According to PBEsol, orthorhombic CaNiAgSi2 (F222) has a cell volume per atom of 16.7 Å³ per atom.
According to PBEsol, double perovskite LiLa2TaO6 has a cell volume per atom of 12.7 Å³ per atom.
At the optB88-vdW level, rock-salt TaC (Fm-3m) shows a cell volume per atom of 11.2 Å³ per atom. Measurements on TaC (Fm-3m) find a volume of 11.04 Å³/atom (diffraction).
According to PET-OMAD-S (machine-learned potential), rhombohedral VNb4 (R-3m) has a cell volume per atom of 16.7 Å³ per atom.
At the vdW-DF2 level, tetragonal Hf4ZrCu (P4/mmm) shows a cell volume per atom of 21.9 Å³ per atom.
At the PBEsol level, tetragonal Hf4VRu (P4/mmm) (remark: not the ground state) shows a cell volume per atom of 18.4 Å³ per atom.
At the r2SCAN level, hexagonal CsBrCl2 (P63/mmc) shows a cell volume per atom of 51.3 Å³ per atom.
According to PBEsol, rhombohedral Be2Zn2Se3Te (R3m) has a cell volume per atom of 20.9 Å³ per atom.
According to MACE-MPA-0 (machine-learned potential), orthorhombic TaNbRu (Fmm2) has a cell volume per atom of 16.6 Å³ per atom.
According to PBEsol, CaSc2PdPt (Cmcm) has a cell volume per atom of 22.0 Å³ per atom.
At the r2SCAN level, rhombohedral LuCuO2 (R-3m) shows a cell volume per atom of 14.6 Å³ per atom.
According to r2SCAN, SiC2As4 (Pn-3m) has a cell volume per atom of 69.9 Å³ per atom.
According to HSEsol, monoclinic TiW2CN2 (Cm) has a cell volume per atom of 9.7 Å³ per atom.
At the OFR2 level, tetragonal AlB2N3 (P-4m2) ((001) in-plane biaxial strain of +0.5%) shows a cell volume per atom of 7.4 Å³ per atom.
At the HSE06+D3 level, hexagonal YHAt2 (P63/mmc) shows a cell volume per atom of 28.6 Å³ per atom.
At the r2SCAN level, hexagonal LiZnSb shows a cell volume per atom of 20.2 Å³ per atom.